Computed values

[r2SCAN+U] Mg3MnO4 (space group #47): average volume per atom = 10 A^3/atom
[DFT-r2SCAN] AuZnIn (space group #216): average volume per atom = 21 A^3/atom
[DFT-r2SCAN] Y5AgAl4 (space group P4/mmm): average volume per atom = 24 A^3/atom
[DFT-r2SCAN] Ba8PdAgAu2 (space group #10): average volume per atom = 49 A^3/atom
[DFT-r2SCAN] HfTi4N (space group C2/c): average volume per atom = 16 A^3/atom
[DFT-r2SCAN] CuZn2MnSe4 (space group #121): average volume per atom = 22 A^3/atom
[DFT-r2SCAN] Ca2BN2F (space group #62): average volume per atom = 14 A^3/atom [lab value: volume 13.91 Å³/atom (diffraction)]
[r2SCAN+U] K2Co3O6 (space group #5): average volume per atom = 12 A^3/atom